Simulation summary

With HSE06@PBE, we obtain for a (11-20)-oriented ordered Mg0.5Zn0.5O surface in P3m1 (8.2 Å film) an EA of 3.25 eV. Calculations on ordered LiZnAs0.75P0.25 in P-43m with DFT (PBE) (remark: doubtful) yield a low-frequency dielectric constant of 19.2. Calculations on the (11-20) surface of Na3LiS4 in P-6m2 (10.8 Å film) with DFT-LDA yield a calculated minimum direct band gap of 1.048 eV. Calculations on the neutral V_Mg defect in magnesium copper arsenide Mg3Cu3As4 in P-43m (40-atom cell, from the pure elements) with PET-MAD-S 1.6 (machine-learned potential) yield an E_f of 1.96 eV. With DFT (PBEsol), we obtain for a (010)-oriented surface of platinum palladium silicide PtPdSi2 in P2_1/m (3.6 Å film) a surface energy σ of 1.44 J m⁻². With DFT (PBEsol), we obtain for the neutral Au_Li defect in Li2AuCd intermetallic in Fm-3m (32-atom cell, from the pure elements) an E_f of 0.17 eV. Calculations on a 2D slab of ordered GeS0.5Se0.5 in Pmc2_1 (2 layers) with optB86b-vdW yield a calculated minimum direct band gap of 1.248 eV. Experimentally, bulk GeS0.5Se0.5 (alloy, Pnma) has a smallest direct gap of 1.38 eV (polarised absorption and photoreflectance). Calculations on a (010)-oriented Al3P2As surface in Imm2 (11.8 Å film) with DFT (PBE) yield an ionization potential of 5.47 eV. Calculations on ordered GaP0.8As0.2 in Imm2 with DFT (PBE) yield an atomic volume of 21.4 Å³ per atom. With RPBE, we obtain for a (110)-oriented surface of manganese antimonide MnSb4 in C2/m (11.8 Å film) (remark: doubtful: it includes the strain energy of another functional's geometry) a surface energy σ of 0.53 J m⁻². With EAM (force field), we obtain for a (10-10)-oriented C14 ZrAl2 surface in P6_3/mmc (13.7 Å film) a surface energy σ of 1.16 J m⁻². With DFT-LDA, we obtain for a (001)-oriented orthorhombic CrB surface (10.1 Å film) (remark: doubtful) a work function of 4.94 eV. In experiments on CrB (Cmcm), the work function is 3 eV (thermionic emission). With LAK, we obtain for the W_Ti defect in titanium niobium carbide TiNbC2 in R-3m (1 in 7) (remark: doubtful: it includes the strain energy of another functional's geometry) a substitution energy E_sub of 2.18 eV. Calculations on a thin (110)-oriented layer of vanadium platinum silicide VPtSi (about 8 Å thick (on the ordered crystal's own axes)) with vdW-DF-C09 yield a work function of 4.45 eV. Calculations on the Sn_Al defect in molybdenum aluminum silicide MoAlSi in P3_212 (1 in 9) with DFT (PBEsol) yield a lattice parameter a of 4.746 angstrom, a lattice parameter c of 6.610 angstrom, an average nearest-neighbor distance at the 10-coordinate dopant site of 2.740 angstrom and a volume change per atom of 1.788 %. With DFT (PBEsol), we obtain for B27 TiSi an atomic volume of 14.5 Å³ per atom.